Formula & Space group & Functional & Theoretical direct gap E_g^dir [eV] & lab value \\
\hline
lead titanium tungsten oxide (PbTiWO6) & #14 & HSE06 & 3.56 & - \\
silver niobate & #161 & r2SCAN & 2.51 & AgNbO3 (Pbcm): band gap = 2.8 eV (polycrystal, UV-vis absorption) \\